First-principles data

When the (010) surface plane of orthorhombic hafnium orthosilicate (Cmmm) (thickness t = 13.1 Å) is calculated with HSE06@PBE, the computed energy gap is 3.58 eV. As measured, bulk HfSiO4 (amorphous) has a band gap of 6.0 eV.
We ran DFT-PBEsol on CuPt-type InAlP2 and found that its computed energy gap is 1.29 eV. As measured, In0.5Al0.5P (zincblende random alloy, F-43m) has a smallest direct gap of 2.6 eV (film, low-temperature optical absorption).
We ran DFT-PBEsol on orthorhombic CdZnSnO4 (Imma) and found that its computed energy gap is 0.20 eV.
When the (111) surface plane of fluorite-type strontium chloride (thickness t = 8.0 Å) is calculated with PW91, the computed energy gap is 5.30 eV. Measurements on bulk SrCl2 (Fm-3m) find a band gap of 7.5 eV (Cl K and L2).